| crystal | symmetry | system | theory | remark | result | experiment |
|---|---|---|---|---|---|---|
| Ga4AsSb3 | I-42m | - | CAM-B3LYP | - | computed direct band gap 2.824 eV | GaAs0.25Sb0.75 (alloy, F-43m): band gap = 0.68 eV (polycrystal, 300 K, optical) |
| La2ScSn2 | Immm | - | r2SCAN meta-GGA | - | near-Fermi-level density of states (DOS, window half-width ≈ 0.2 eV) 0.863 states/eV per atom; VRH shear modulus G 37.99 GPa; E_Hill 94.03 GPa; Poisson's ratio (Hill) 0.237; vL (polycrystal) 4.272 km/s; transverse acoustic velocity vT in polycrystalline form 2.507 km/s | - |
| Ir₄P₄Se₃S | R3, rhombohedral | - | HSEsol | - | conduction-band effective mass 0.59 m0 | - |
| Mg2NaAlSe4 | I-42m | - | HSE06 hybrid DFT | - | conduction-band effective mass 0.22 m0 | - |
| CsScSSe | R3m, rhombohedral | - | DFT-LDA | - | lowest zone-center optical phonon frequency (negative if imaginary) 70.23 cm⁻¹ | - |
| RuNi4Al5 | P4/mmm | +0.75% uniaxial strain along [001] | DFT-LDA | - | near-Fermi-level density of states (DOS, window half-width ≈ 0.2 eV) 0.442 states/eV per atom | - |
| Sr₂ScInTe₄ | P2/m, monoclinic | - | DFT-LDA | - | computed band gap 0.0 eV | - |
| FeCo₂B | Pnma, orthorhombic | - | PBEsol+DMFT | - | largest local d moment surviving at long times in the paramagnet 1.563 μ_B; largest instantaneous d-shell magnetic moment 2.232 μ_B; quasiparticle mass renormalization 2.471 | - |
| KMnBiCl6 | P312 | spins ferromagnetic | DFT (PBEsol) | - | mean atomic volume 30 A^3/atom | - |
| Rb₂AgBr₇ | I4/mmm, tetragonal | - | evGW0@PBEsol | - | computed direct band gap 1.885 eV | - |
| CdInBiTe | R3m, rhombohedral | - | DFT (PBEsol) | - | lowest zone-center optical phonon frequency (negative if imaginary) 23.44 cm⁻¹ | - |
| AmOBr | - | 2D slab, +1.5% biaxial strain in its plane | TM | doubtful | near-Fermi-level density of states (DOS, window half-width ≈ 0.2 eV) 1.371 states/eV per atom; spin polarization near the Fermi level 100 % | - |
| C3H3IN2O3 | P21/m | - | rVV10 | - | VRH shear modulus G 6.15 GPa; E_Hill 16.14 GPa; Poisson's ratio (Hill) 0.313 | - |
| CoNi4Cu3 | Cmm2 | - | MVS | - | magnetic moment per atom 0.6 Bohr magnetons per atom | - |
| Li₄SrAs₂ | R-3m, rhombohedral | - | DFT (PBEsol) | - | computed direct band gap 1.444 eV | - |
| V₃C₂ | Cmcm, orthorhombic | - | r2SCAN meta-GGA | without LO-TO splitting | highest phonon wavenumber at q = 0 (without LO–TO splitting) 781 cm⁻¹ | - |
| TaAs | I4₁md, tetragonal | -1% uniaxial strain along [100] | DFT (PBEsol) | - | E(ε) − E(0) 0.946 meV/atom; uniaxial stress (+ tensile, − compressive) -1.726 GPa | - |
| BaCa₃S₄ | Cmmm, orthorhombic | - | DFT (PBEsol) | - | formation energy from the elements -2.1 eV/atom | - |
| CaPdAgSi₂ | I-4m2, tetragonal | - | LAK | - | formation energy from the elements -0.4 eV/atom | - |
| U₂Ni₃Al | P6₃/mmc, hexagonal | - | DFT (PBEsol) | - | B0 154 GPa | - |
| gray As | R-3m, rhombohedral | at 2 GPa | rVV10 | - | mean atomic volume 23 A^3/atom | As (R-3m) at ambient pressure: volume = 21.30 Å³/atom (4 K, diffraction) |
| MgMnSe₂ | P-4m2, tetragonal | at 3 GPa | TPSSh | - | largest local spin magnetic moment μ_spin 4.400 μ_B | - |
| RbIF | I4/mmm, tetragonal | - | TM | - | directionally averaged hole effective mass (harmonic mean) 1.157 m0 | - |
| CuAgSbO₃ | Pc, monoclinic | at 10 GPa | HSE06 hybrid DFT | - | conduction-band effective mass 1.81 m0 | - |